DFT results

hexagonal PtNiGa (No. 194) / r²SCAN / computed E_gap: 0.00 eV
2H-MoTe2 (P63/mmc), +1.5% shear strain between [1-100] and [0001] / evGW0@PBEsol / computed E_gap: 0.98 eV [lab value: MoTe2 (P63/mmc): band gap 1.04 eV (unstrained, layered flake in photodetector)]
LiAgPb2I6 (R3), at 2 GPa / GGA-PBEsol / computed E_gap: 2.35 eV
hexagonal NiAg2Sn2 (No. 187), on the lattice of NiCu2Sn2 / HSE12 / computed E_gap: 0.00 eV
BaRu2Sb2 (I4/mmm) / HSEsol / computed E_gap: 0.00 eV
trigonal KLiBe2P2 (No. 164) / MN12-SX / computed E_gap: 2.11 eV
LuPd2Au (C2/m) / HSE12s / computed E_gap: 0.00 eV
trigonal In3AlAs4 (No. 156) / GGA-PBEsol (remark: doubtful: the gap is so narrow that the bands may be crossed or inverted) / computed E_gap: 0.05 eV
cubic ZnPdNiIn (No. 216) / BLYP / computed E_gap: 0.00 eV
orthorhombic Ti2Cr (No. 63), -1.5% biaxial strain in the (001) plane, other dimensions held / HSE06 / computed E_gap: 0.00 eV
tetragonal MoNi2Al (No. 123), +3% shear strain between [110] and [001] / WC / computed E_gap: 0.00 eV
tetragonal SrTiN2 (No. 129) / WC / computed E_gap: 0.73 eV [lab value: band gap 1.63 eV (polycrystal, optical absorption edge)]